formula & space group & system & theory & result & measured \\
\hline
monoclinic Ba$_2$Ir$_3$O$_8$(1 1 0) surface & C2/m & - & r2SCAN+rVV10 & surface energy 0.95 J/m² & - \\
β-Ca$_2$SiO$_4$ & - & - & DFT (r2SCAN) & bulk modulus 109 GPa & bulk modulus = 103 GPa (powder) \\
Sc2Ti2O7 & C2/m & - & derived from HSE06, and from the study of doping limits (r2SCAN, against HSE06's band edges) & span between the two doping limits 2.98 eV & - \\
orthorhombic Ba$_3$Ca$_4$Au$_4$ & Immm & - & r2SCAN+rVV10 & net moment 0.00 μB per atom & - \\
orthorhombic RbAu$_2$In$_5$ & Immm & - & DFT (r2SCAN) & energy of formation -0.29 eV per atom & - \\
Ba3La2(CO3)5F2 & C2/m & - & DFT (r2SCAN) & depth of the self-trapped hole's level 2.06 eV; hole self-trapping energy 0.845 eV & - \\
cubic HfB$_{12}$(2 1 1) surface & Fm-3m & - & DFT (r2SCAN) & surface energy 2.96 J/m² & - \\
Heusler Fe$_2$MnSi & - & - & DFT (r2SCAN) & lead of the lowest order, collinear or not, over parallel spins 50 meV per magnetic atom & - \\
ZnCo2S4 & Fd-3m & - & DFT (r2SCAN) & energy of formation -0.65 eV per atom & - \\
MgZrO3 & R3c & - & hybrid DFT (HSE06) & volume 11.4 Å³ per atom & - \\
monoclinic Ni$_7$Ga$_3$(1 0 0) surface & C2/m & - & DFT (r2SCAN) & work function 4.52 eV & - \\
MnFe7 & I4/mmm & neutral Fe vacancy, Fe-rich & DFT (r2SCAN) & defect formation energy 1.70 eV & - \\
hexagonal NbTe$_2$ & P6$_3$/mmc & - & r2SCAN+rVV10 & density 6.92 g/cm³; energy above competing phases -49 meV/atom; cohesive energy 4.47 eV/atom; states at Fermi level 0.31 per eV per atom & NbTe2 (hexagonal): density = 7.6 g/cm³ (298 K) \\
antiperovskite Ba3SnO & Pm-3m & - & DFT (r2SCAN) & density 5.55 g/cm³; cohesive energy 4.07 eV/atom; states at Fermi level 0.02 per eV per atom & - \\
orthorhombic Ag$_8$CoSn$_3$Te$_4$S$_8$(0 1 1) surface & Fmm2 & - & DFT (r2SCAN) & surface energy 0.31 J/m² & - \\
orthorhombic Ca$_3$InP$_3$ & Pnma & - & r2SCAN+rVV10 & volume 23.8 Å³ per atom & - \\
orthorhombic ZrTi$_2$Bi & Cmcm & - & DFT (r2SCAN) & volume 20.3 Å³ per atom & - \\
RbTaCl6 & R-3 & (11-20) surface & the study of adsorption in HSE06 (starting from r2SCAN+rVV10's structures) & adsorption energy of CO by HSE06 -0.08 eV & - \\
Cu6Sn5 & C2/c & (112) surface & RPBE & adsorption energy of C by RPBE 3.69 eV & - \\
trigonal CaTiTeO$_6$ & P312 & - & G0W0@r2SCAN & electrons' onset of fast impact ionisation by G0W0 9.7 eV; holes' onset of fast impact ionisation by G0W0 8.6 eV; lifetime of electrons 15 eV above the conduction bottom by G0W0 1.81 fs; calculated band gap by G0W0, as the ionisation rates use it 5.11 eV & - \\
tetragonal Fe$_5$Al$_3$B$_2$(1 1 0) surface & P4/mbm & - & DFT (r2SCAN) & adsorption energy of F by r2SCAN -2.14 eV & - \\
rhombohedral Ba$_4$SnS$_5$ & R-3m & - & a learned potential, harmonic, on a structure that the potential relaxed and DFT didn't & lowest optical phonon at Γ (negative if imaginary) by a learned potential -35 cm⁻¹; highest phonon at Γ without the LO shift by a learned potential 263 cm⁻¹; lowest phonon among the waves that double the cell (negative if imaginary) by a learned potential -68 cm⁻¹; most imaginary phonon (negative, or 0 if there is none) by a learned potential -68 cm⁻¹; top of the phonon spectrum by a learned potential 273 cm⁻¹ & - \\
orthorhombic TiTa$_3$Co$_2$ & Fmm2 & - & DFT (r2SCAN) & volume 15.1 Å³ per atom & - \\
ZnS2O6F2 & P-3 & - & DFT (r2SCAN) & shear modulus 14 GPa; Young's modulus 31 GPa & - \\